Computed values

Formula, Space group, Case, experiment, Method, Remark, Calculated lowest direct band-gap energy E_dir [eV]
trigonal Ge2Y2Te5, #164, -1% [1-100] uniaxial strain, -, PBE0@PBE, -, 1.892
TlSbZr2O6, Amm2, on the lattice of TlSbTi2O6, -, PBEsol, -, 2.341
trigonal MgSnN2, #156, -2% biaxial strain parallel to (0001), "unstrained MgSnN2 (alloy, Fm-3m): band gap = 2.3 eV", HSE03, -, 0.580
monoclinic LaY2LuO6, #6, shear strain of +6.75% between the [001] and [010] directions, -, HSE06@PBE, -, 5.915
alpha-HgS, -, -3% biaxial strain parallel to (0001), unstrained HgS (P3121): band gap = 2.1 eV (red form), HSE06, -, 1.802
WMoSe4, -, "sheet, +2.4% biaxial strain in its plane", -, HSE06@PBE, "doubtful: the step to a band edge, which was taken from another method's bands, may not hold here", 1.884
BaSrHf2O6, P4/mmm, -, -, HSE06@PBE, -, 5.694
cubic Na4Zn4AsP3, #215, -, -, HSE06@PBE, -, 0.961
zinc-blende GaAs, #216, -, "band gap = 1.42 eV (300 K, bulk)", HSE03, -, 1.232
orthorhombic ScHO2, #36, at p = 6 GPa, -, GW (G₀W₀@PBE), -, 6.823
ScInO3, P63/mmc, -, -, GW (G₀W₀@PBE), -, 3.354
tetragonal MgZn2O3, #119, -, "MgZn2O3 (alloy, P63mc): band gap = 3.99 eV (film, optical transmission)", revPBE, -, 1.413